crystal	symmetry	case	method	remark	theoretical bandgap energy [eV]	experiment
spinel CdCr2O4	Fd-3m	-	LDA	-	0.8	-
TiPbBaO4	No. 107	-	GW (G0W0@PBE)	-	3.1	-
Hf3ZrN4	C2/m	+2% uniaxial strain along [001], other dimensions held	rev-vdW-DF2	-	0.0	-
NbPbLaKO6	No. 216	at 2.5 GPa	AM05	-	0.0	-
Pb2ZrSnO6	P4mm	-	RPBE	-	2.3	-
MoSSe	No. 187	P-6m2 configuration, 5% heteroatomic pairs	PBE+D3(BJ)	-	0.4	MoSSe (P3m1): band gap 1.96 eV (film, 1 layer, 13 K, scanning tunnelling spectroscopy)
YLaO3	No. 156	uniaxial [1-100] strain of -2.25%	PBE0	doubtful: the k-points may have missed a band edge, or a crossing of bands	6.3	-
ordered Sn0.5Ge0.5Se0.25Te0.75	No. 6	uniaxial [100] strain of -0.75%	rev-vdW-DF2	-	0.2	-
wurtzite CdS	-	ε = +2.4% along [0001], all other strain components zero	HSE06@PBE	-	2.0	unstrained CdS (P63mc): band gap 2.42 eV (bulk)
Hf2SrPbO6	No. 38	-	PBEsol	-	3.4	-
SnO	No. 225	-	r2SCAN	-	0.0	SnO (P4/nmm): band gap 0.7 eV
hexagonal BN	-	at 1.5 GPa	GW (G0W0@PBEsol)	-	4.9	BN (hexagonal, P63/mmc) at ambient pressure: band gap 6.4 eV (approximate)
BaSrZr2O6	P4/mmm	-	HSE06@PBE	-	5.1	-
TiCdO3	No. 74	-	PBEsol	-	2.0	TiCdO3 (Pnma): band gap 2.8 eV (powder, diffuse reflectance)
NbWIr6	P-6m2	+2% uniaxial strain along [0001], other dimensions held	optB86b-vdW	-	0.0	-
SnSi2O6	No. 5	at 8 GPa	PBE0@PBE	-	5.9	-
gamma-TeO2	No. 19	ε_biax = +2% in the (100) plane	PBE	-	2.9	unstrained TeO2 (P43212): band gap 3.69 eV (powder, 295 K, diffuse reflectance)
Cu2NiCo	No. 44	uniaxial [001] strain of -1.5%	PBEsol	-	0.0	-
fcc Li	-	-	r2SCAN	-	0.0	Li (bcc, Im-3m): band gap 0 eV (a metal, no gap)
ordered InTe0.5Se0.5	-	nanosheet, in-plane εxx = εyy = +2%	r2SCAN	-	1.6	-
Hf4ZrN5	I4/mmm	-2% biaxial strain in the (001) plane	r2SCAN	-	0.0	-
4H-SiC	-	ε_biax = -0.8% in the (0001) plane	PBE0	-	4.0	unstrained SiC (4H, P63mc): band gap 3.26 eV (indirect)
Mg2PI	No. 156	fixed Mg2PBr cell	LDA	-	2.1	-
AuAlSSe	R3m	-	PBE	-	0.0	-